Simulation summary

Experiment gives TiAgF6 (P-1) a volume of 14.10 Å³/atom (diffraction). According to DFT-PBEsol, triclinic TiAgF₆ (titanium silver fluoride) (P1̄, triclinic) has a volume of 14.6 Å³ per atom.
According to r2SCAN+D3(BJ)-ATM, ZrSe2I2 (C2/m) (-1% biaxial strain in the (001) plane) has a volume of 32.6 Å³ per atom.
Measurements on CrLaO3 (R-3c) find a volume of 11.79 Å³/atom (diffraction). At the PET-OMat-S (machine-learned potential) level, rhombohedral CrLaO₃ (remark: not the ground state) shows a volume of 12.2 Å³ per atom.
Measurements on BaNiGe (Pnma) find a volume of 25.03 Å³/atom (293 K, diffraction). According to GAM, orthorhombic BaNiGe (barium nickel germanide) (Pnma, orthorhombic) has a volume of 28.1 Å³ per atom.
According to DFT-PBEsol, tetragonal ordered Sc₀.₅Ga₀.₂₅Al₀.₂₅N (P4/mmm, tetragonal) (at 7.5 GPa) has a volume of 9.8 Å³ per atom.
At the r2SCAN+D3(BJ) level, orthorhombic Nb-Pt compound Nb₄Pt (Fmmm, orthorhombic) shows a volume of 17.1 Å³ per atom.
At the DFT-HSE06 level, rhombohedral MgCN₂ (R3̄m, rhombohedral) (+1.5% biaxial strain in the (0001) plane) shows a volume of 11.2 Å³ per atom.
At the DFT-r2SCAN level, In3TePS (P3m1) shows a volume of 24.0 Å³ per atom.
At the DFT (LDA) level, Sc2HfN2 (R-3m) shows a volume of 13.5 Å³ per atom.
Measurements on BaTe (Fm-3m) find a volume of 42.62 Å³/atom (diffraction). According to DFT-r2SCAN, rock salt BaTe (Fm3̄m, cubic) has a volume of 44.0 Å³ per atom.
In the lab, SiO2 (P3221) shows a volume of 13.03 Å³/atom (diffraction). According to rigid-ion Morse (force field), SiO2 (Ibam) has a volume of 12.1 Å³ per atom.
At the DFT-PBEsol level, tetragonal In₃AgAs₂Se₂ (P4̄m2, tetragonal) shows a volume of 27.8 Å³ per atom.
According to PET-OMat-S (machine-learned potential), hexagonal CsCdP (cesium cadmium phosphide) (P6₃/mmc, hexagonal) has a volume of 33.8 Å³ per atom.
According to DFT-HSE06, orthorhombic RbC (rubidium carbide) (Immm, orthorhombic) has a volume of 30.6 Å³ per atom.
According to optB88-vdW, orthorhombic Y-Mg-Al compound YMgAl (Imma, orthorhombic) has a volume of 22.5 Å³ per atom.
At the DFT-HSE06 level, tetragonal Ca-Mg-Zn compound CaMg₂Zn₃ (P4/mmm, tetragonal) shows a volume of 20.3 Å³ per atom.
At the r2SCAN+D3(BJ)-ATM level, monoclinic LaYBiSe (lanthanum yttrium bismuth selenide) (Cm, monoclinic) shows a volume of 29.6 Å³ per atom.
According to PET-OMat-S (machine-learned potential), tetragonal Mg-Ti-Pd compound MgTi₂Pd₃ (P4/mmm, tetragonal) has a volume of 15.9 Å³ per atom.
According to DFT-r2SCAN, monoclinic Mo-Ni compound Mo₃Ni₂ (C2/m, monoclinic) has a volume of 13.5 Å³ per atom.
According to LAK, cubic Hf-Ru-Ir-Al compound HfRuIrAl (F4̄3m, cubic) has a volume of 15.6 Å³ per atom.
According to DFT-HSE06, rhombohedral Ti₂GaN (titanium gallium nitride) (R3̄m, rhombohedral) (at 20 GPa) has a volume of 11.6 Å³ per atom.
At the optPBE-vdW level, monoclinic Rh-Cu-In-Sn compound Rh₃Cu₆In₂Sn (C2/m, monoclinic) shows a volume of 14.9 Å³ per atom.
According to BEEF-vdW, monoclinic Ti-W compound TiW₃ (C2/m, monoclinic) has a volume of 16.1 Å³ per atom.
According to DFT-r2SCAN, tetragonal Ba-Ca-Cu compound BaCaCu (P4/nmm, tetragonal) has a volume of 33.8 Å³ per atom.
At the DFT-r2SCAN level, MgNiZn (Imma) shows a volume of 14.1 Å³ per atom.
At the PET-OMat-S (machine-learned potential) level, monoclinic AgCuB₂S₂Se₂ (C2, monoclinic) (-1.6% biaxial strain in the (010) plane) shows a volume of 16.6 Å³ per atom.
According to rVV10, RhTe5 (Cmmm) (at 1.5 GPa) has a volume of 29.2 Å³ per atom.
Measurements on TlI (Pm-3m) find a volume of 36.99 Å³/atom (diffraction). At the r2SCAN+rVV10+SOC level, monoclinic TlI (thallium iodide) (P2₁/m, monoclinic) shows a volume of 37.8 Å³ per atom.
According to HSE12, orthorhombic Sc₃GeSe₂ (Immm, orthorhombic) has a volume of 20.5 Å³ per atom.
According to SCAN0, AuLiCuPSe4 (I-4) (+1% uniaxial strain along [001]) has a volume of 21.8 Å³ per atom.
According to DFT-r2SCAN, trigonal Zn₃Be₃SeTe₅ (P3m1, trigonal) has a volume of 24.6 Å³ per atom.
According to SevenNet-0 (machine-learned potential), tetragonal ordered HgSn₀.₅Si₀.₅As₂ (I4̄, tetragonal) has a volume of 27.7 Å³ per atom.